- YScS3 (space group Pnma): G0W0@r2SCAN G₀W₀ onset energy for fast impact ionization by hot electrons 5.76 eV, theoretical G0W0 quasiparticle gap used in the ionisation rate calculation 3.22 eV, hole energy at the onset of rapid impact ionization from G₀W₀ 11.8 eV, G0W0 electron lifetime at 15 eV above the CBM 0.48 fs
- RuP3 (space group P-1): G0W0@r2SCAN G₀W₀ onset energy for fast impact ionization by hot electrons 4.58 eV, theoretical G0W0 quasiparticle gap used in the ionisation rate calculation 1.51 eV, hole energy at the onset of rapid impact ionization from G₀W₀ 4.1 eV, G0W0 electron lifetime at 15 eV above the CBM 0.59 fs
- 16H polytype of CdI2 (space group P6_3mc): G0W0@r2SCAN G₀W₀ onset energy for fast impact ionization by hot electrons 7.89 eV, theoretical G0W0 quasiparticle gap used in the ionisation rate calculation 3.84 eV, G0W0 electron lifetime at 15 eV above the CBM 0.77 fs [experiment: CdI2 (phase not stated): band gap 3.5 eV]
- InSbSe3 (space group Pnma): G0W0@r2SCAN G₀W₀ onset energy for fast impact ionization by hot electrons 4.99 eV, theoretical G0W0 quasiparticle gap used in the ionisation rate calculation 1.60 eV, hole energy at the onset of rapid impact ionization from G₀W₀ 3.2 eV, G0W0 electron lifetime at 15 eV above the CBM 0.54 fs [experiment: band gap 0.92 eV (optical measurement)]
- AgZn2InTe4 (space group I-42m): G0W0@r2SCAN G₀W₀ onset energy for fast impact ionization by hot electrons 5.91 eV, theoretical G0W0 quasiparticle gap used in the ionisation rate calculation 1.65 eV, hole energy at the onset of rapid impact ionization from G₀W₀ 4.8 eV, G0W0 electron lifetime at 15 eV above the CBM 0.56 fs
- Sr3MoO6 (space group P2_1/c): G0W0@r2SCAN G₀W₀ onset energy for fast impact ionization by hot electrons 9.46 eV, theoretical G0W0 quasiparticle gap used in the ionisation rate calculation 4.29 eV, hole energy at the onset of rapid impact ionization from G₀W₀ 14.1 eV, G0W0 electron lifetime at 15 eV above the CBM 1.27 fs
- Mg2Zr5O12 (space group P-1): G0W0@r2SCAN G₀W₀ onset energy for fast impact ionization by hot electrons 8.93 eV, theoretical G0W0 quasiparticle gap used in the ionisation rate calculation 6.28 eV, hole energy at the onset of rapid impact ionization from G₀W₀ 16.4 eV, G0W0 electron lifetime at 15 eV above the CBM 1.14 fs
- CaHfS3 (space group Pnma): G0W0@r2SCAN G₀W₀ onset energy for fast impact ionization by hot electrons 5.91 eV, theoretical G0W0 quasiparticle gap used in the ionisation rate calculation 2.67 eV, G0W0 electron lifetime at 15 eV above the CBM 0.53 fs